First-principles data

Q: What does LDA give for SrBiFeMnO₆ in R3, #146 (under uniaxial strain of -1.5% in the [0001] direction)?
A: The maximum local spin moment is 3.765 Bohr magnetons.

Q: What does PBE+U give for SrCoSi2O6 in C2/c?
A: The maximum local spin moment is 2.750 Bohr magnetons.

Measurements on unstrained RbNiCl3 (P63/mmc) find an ordered moment of 1.2 μB (for Ni, neutron diffraction).
Task: estimate the PBE result for hexagonal perovskite rubidium nickel chloride (-2.25% (0001) biaxial strain).
Answer: maximum local spin moment 1.479 Bohr magnetons, E_strained − E_unstrained 3.188 meV/atom and average of the two in-plane principal stresses (tension taken as positive) -0.926 GPa

Q: What does PBE+U give for CuNi₂O₄ in Fd-3m, #227?
A: The maximum local spin moment is 1.470 Bohr magnetons.

Q: What does PBE+U give for Li₅Cr₂Fe₅O₁₂ in C2, #5?
A: The maximum local spin moment is 4.280 Bohr magnetons.

Task: estimate the PBE+U result for potassium tetrafluoroferrate(III) in Cmcm, #63.
Answer: maximum local spin moment 4.410 Bohr magnetons

Task: estimate the PBEsol result for CoNiSi in F-43m, #216 (remark: doubtful).
Answer: maximum local spin moment 0.973 Bohr magnetons

In experiments on unstrained HFeO2 (Pnma), the ordered moment is 3.8 μB (powder, for Fe, quoted from Bocquet and Kennedy).
Q: What does TASK give for alpha-HFeO₂ (+3% (010) biaxial strain)?
A: The maximum local spin moment is 4.142 Bohr magnetons.

Task: estimate the PBEsol result for zincochromite (zinc chromite) (+1.2% (001) biaxial strain) (remark: not the ground state).
Answer: maximum local spin moment 2.396 Bohr magnetons, E_strained − E_unstrained 2.247 meV/atom and average of the two in-plane principal stresses (tension taken as positive) 3.043 GPa

Q: What does PBEsol give for Cs₄MnAs₂Cl₁₂ in R-3m, #166 (under uniaxial strain of +0.75% in the [1-100] direction)?
A: The maximum local spin moment is 4.202 Bohr magnetons, the E_strained − E_unstrained is 0.125 meV/atom and the tension-positive uniaxial stress is 0.173 GPa.

Task: estimate the PBE+U result for La₂ScFeO₆ in R-3, #148.
Answer: maximum local spin moment 3.990 Bohr magnetons

Q: What does HSE03 give for CaMnTe₂ in C2/m, #12 (under uniaxial strain of -2.25% in the [010] direction)?
A: The maximum local spin moment is 4.476 Bohr magnetons.

Q: What does PBEsol+U give for chromium tantalate in Cmmm, #65 (-2% (001) biaxial strain)?
A: The maximum local spin moment is 2.702 Bohr magnetons.

Q: What does r²SCAN give for cubic spinel cadmium chromite (antiferromagnetic order between adjacent (001) planes)?
A: The maximum local spin moment is 2.853 Bohr magnetons.

When unstrained CoAl2O4 (spinel, Fd-3m) is measured, the ordered moment is 1.9 μB (for Co, 3 K, neutron powder diffraction).
Q: What does PBE give for CoAl2O4 in Fd-3m (+1.2% biaxial strain in the (001) plane)?
A: The maximum local spin moment is 2.673 Bohr magnetons.

Q: What does r²SCAN give for MnTaF₇ in P2₁/m, #11?
A: The maximum local spin moment is 4.650 Bohr magnetons.

Q: What does HSE06 give for A-type samarium oxide (lattice parameters set to Nd₂O₃ values)?
A: The maximum local spin moment is 4.911 Bohr magnetons.

Task: estimate the HSE06 result for La₂CoZrO₆ in Fm-3m, #225 (remark: not the ground state).
Answer: maximum local spin moment 2.660 Bohr magnetons

Q: What does PW91 give for SbFeO₃ in R3c, #161 (antiferromagnetic order between adjacent (0001) planes)?
A: The maximum local spin moment is 3.512 Bohr magnetons.

Task: estimate the LDA+U result for a two-dimensional (2D) nanosheet of ferric chloride.
Answer: maximum local spin moment 4.032 Bohr magnetons

Q: What does vdW-DF-cx give for LaSc₂RuO₆ in R3, #146 ([0001]–[1-100] shear strain: +6.75%)?
A: The maximum local spin moment is 0.756 Bohr magnetons.

Q: What does r²SCAN give for FeZnTe₂ in P-4m2, #115?
A: The maximum local spin moment is 3.137 Bohr magnetons.

Q: What does rev-vdW-DF2 give for MnNiP₂S₆ in C2, #5 (+1.2% (001) biaxial strain)?
A: The maximum local spin moment is 4.090 Bohr magnetons, the E_strained − E_unstrained is 2.415 meV/atom and the average of the two in-plane principal stresses (tension taken as positive) is 1.782 GPa.

Q: What does LAK give for CdCu₂O₃ in I-4m2, #119?
A: The maximum local spin moment is 0.667 Bohr magnetons.

Q: What does PBE give for vanadium dioxide in Imma, #74?
A: The maximum local spin moment is 0.779 Bohr magnetons and the ΔE (vs. I4/mmm phase) is -19.56 meV/atom.

Task: estimate the r²SCAN result for Bi₂FeAlO₆ in R3, #146.
Answer: maximum local spin moment 4.098 Bohr magnetons

Q: What does PBE+U give for BaCr₂O₄ in Pmn2₁, #31?
A: The maximum local spin moment is 2.930 Bohr magnetons.

Q: What does PBE give for Ti₃Fe₄Al₄ in Immm, #71?
A: The maximum local spin moment is 0.040 Bohr magnetons.

Task: estimate the r²SCAN result for Cs₄CrPtF₁₂ in R-3m, #166.
Answer: maximum local spin moment 1.683 Bohr magnetons

Q: What does PBE+U give for RbNa₂FeF₅ in P4/mbm, #127?
A: The maximum local spin moment is 3.760 Bohr magnetons.

Task: estimate the PBE+U result for Mn2Co2Ta2O9 in P-3c1.
Answer: maximum local spin moment 4.610 Bohr magnetons

Task: estimate the r²SCAN result for Na2Co2Ge2O7 in Ama2.
Answer: maximum local spin moment 2.620 Bohr magnetons